DFT results

orthorhombic zinc silicon diarsenide (space group Pna21)
functional: DFT-r2SCAN
remark: without LO-TO splitting
highest phonon wavenumber at q = 0 (without LO–TO splitting): 408 cm⁻¹

Cu2HfP2 (space group P-3m1), at 8 GPa
functional: DFT-r2SCAN
min. optical phonon freq. at Γ (imag. as negative): 123.8 cm⁻¹

monoclinic ordered La3As1.5P0.5 (space group Cm), [100] axis strained uniaxially by +1%
functional: SevenNet-0 (machine-learned potential)
mean atomic volume: 32.7 Å³ per atom

MgFePt2 (space group P4/mmm), -0.5% biaxial strain in the (001) plane
functional: DFT-HSE06
min. optical phonon freq. at Γ (imag. as negative): 76.81 cm⁻¹

tetragonal AlMgPt2 (space group P4/mmm)
functional: DFT-HSE06
DOS within ~0.2 eV of EF: 0.218 states/eV per atom
mean Fermi speed: 9.045 10⁵ m/s
G_VRH: 71.57 GPa
Young's modulus (Voigt–Reuss–Hill average): 186.5 GPa
c11: 253.5 GPa
c12: 94.76 GPa

trigonal STe2Zn3 (space group P3m1)
functional: DFT-r2SCAN
formation energy per atom: -0.64 eV atom⁻¹

orthorhombic LuN2OTa (space group Ima2), fixed LaTaN2O cell
functional: DFT-PBEsol
min. optical phonon freq. at Γ (imag. as negative): 58.40 cm⁻¹
average electronic part of the relative permittivity: 9.257
long-wavelength index of refraction (isotropic average): 3.043

β-hafnium nitride bromide
functional: r2SCAN+D3(BJ)
mean atomic volume: 18.3 Å³ per atom
observed: HfNBr (Pmmn): volume = 21.12 Å³/atom (diffraction)

orthorhombic ordered MoSb0.5P0.5 (space group Pmn21)
functional: DFT-PBEsol
electron-phonon resistivity at 300 K: 75.7 μΩ cm

orthorhombic B2Ga3P5 (space group Imm2)
functional: r2SCAN+rVV10
computed Eg (direct): 1.106 eV

BaGa2S2Se2 (space group Cccm)
functional: DFT-PBEsol
static dielectric constant: 9.6

monoclinic Al7Co (space group P2/m)
functional: DFT-HSE06
DOS within ~0.2 eV of EF: 0.326 states/eV per atom

hexagonal PdScSi (space group P-6m2)
functional: DFT-PBEsol
electron-phonon resistivity at 300 K: 47.6 μΩ cm

trigonal Al4AsGa2P5 (space group P3m1)
functional: r2SCAN+D3(BJ)
me*: 0.34 m0

YHfCu4Al2 (space group P-6m2)
functional: DFT-PBEsol
remark: without LO-TO splitting
highest phonon wavenumber at q = 0 (without LO–TO splitting): 316 cm⁻¹

monoclinic GeI2Sr4Te (space group P2/m), [100] axis strained uniaxially by +1.5%
functional: DFT-r2SCAN
remark: without LO-TO splitting
highest phonon wavenumber at q = 0 (without LO–TO splitting): 164 cm⁻¹